DFT results

* TaNb₄N₅ (I4/m, no. 87): PBEsol lowest zone-centre optic mode frequency (negative when imaginary) -63.66 1/cm
* YCl3 (C2/m), sheet, 1 layer: HSE06@PBE computed energy band gap 6.6 eV
* MoPt2-type VPt₂ (Immm, no. 71): PBEsol (remark: doubtful: it includes the strain energy of another functional's geometry) ΔE_f -0.5 eV per atom [experiment: formation enthalpy = -111.6 kJ/mol (direct synthesis calorimetry at 1473 K)]
* BeOs₂Si(110) surface (Fm3̄m, no. 225), thickness t = 4.1 Å: PBEsol E_vac − E_F 5.2 eV
* Ge2SbAuTe5 (P3m1), Br substituting for Te (next to 6 Ge), 1 in 20: PBE unit cell dimension a 4.241 Å, lattice parameter c 16.89 Å, average distance from the dopant site to its 6 nearest neighbors 3.109 Å, ΔV_atom/V_atom 3.945 %
* Li₂IrReO₆ (R3̄, no. 148), neutral V_{Li} center, 40-atom supercell, elemental reference states: SevenNet-0 (machine-learned potential) formation enthalpy 2.7 eV
* AlN (P6̄m2, no. 187), isolated sheet, 2-layer-thick film: rVV10 mean NN distance 1.811 Å, thickness d from the bottommost to the topmost atom 3.040 Å, avg. interlayer spacing 3.023 Å
* HfTi₂Fe (P4/mmm, no. 123): PBE mean density of states in a window of roughly ±0.2 eV centred on E_F 1.029 states/eV per atom, mean Fermi speed 3.064 10⁵ m/s